Simulation summary

GaAl3N4 in Cm, -1.5% biaxial strain in the (001) plane / PBEsol / calculated lowest direct bandgap 3.568 eV [experiment: Al0.75Ga0.25N (alloy, wurtzite, P63mc): band gap 5.25 eV (film, 300 K, deep-UV photoluminescence)]
BaSrZrTiO6 in No. 25, +1.5% biaxial strain in the (001) plane / HSEsol / calculated lowest direct bandgap 4.176 eV
Si4C3Ge in No. 186 / PBEsol / atomic volume 12.6 Å³/atom
Hf2TaNi2Si3 in No. 8 / SevenNet-0 (machine-learned potential) / K_0 189 GPa
Co2OTe in No. 156, +2.4% uniaxial strain along [11-20] / PBEsol / atomic volume 14.7 Å³/atom
GeBi2S2Te2 in No. 44, at 1.5 GPa / PET-OMAD-S (machine-learned potential) / atomic volume 27.8 Å³/atom
InAl2PAs2 in No. 44 / GFN1-xTB (tight binding) / atomic volume 22.8 Å³/atom
HfSiC2 in No. 156 / PBE / harmonic average of the effective mass of holes over crystal directions 1.091 m_e
InGaO3 in No. 155, -2.25% biaxial strain in the (0001) plane / HSE06@PBE / calculated bandgap energy 3.09 eV [experiment: unstrained InGaO3 (β-Ga2O3 type, C2/m): band gap 3.3 eV (approximate)]
Hf2SnSiO8 in No. 119, -3% biaxial strain in the (110) plane / r2SCAN / unit-cell parameter a 6.704 angstrom / lattice constant c 6.185 angstrom / calculated density 7.564 g/cm³ / mean NN distance 1.819 angstrom / shortest Sn–X distance (X in the first shell) 1.893 angstrom / longest Sn–neighbour distance in the first coordination sphere 1.893 angstrom
TiAsCl in No. 156, +2% biaxial strain in the (0001) plane / GW (G₀W₀@PBE) / calculated bandgap energy 1.11 eV
ordered PdGe0.25Si0.75 in No. 6, -2% biaxial strain in the (010) plane / SevenNet-l3i5 (machine-learned potential) / atomic volume 15.4 Å³/atom
CdSnO2, 2D sheet / HSE06@PBE / calculated lowest direct bandgap 2.305 eV
Ga8NAs4Sb3 in No. 156 / PBEsol / unit-cell parameter a 4.026 angstrom / lattice constant c 26.64 angstrom / calculated density 5.492 g/cm³ / mean NN distance 2.411 angstrom
ordered Ga0.8Al0.2Sb in No. 119 / MACE-MPA-0+D3(BJ) (machine-learned potential) / minimum optical phonon frequency ω_min at the Γ point (imaginary modes negative) 46.14 cm⁻¹
Ti8Mn2NiCu in No. 123 / PBE / atomic volume 14.8 Å³/atom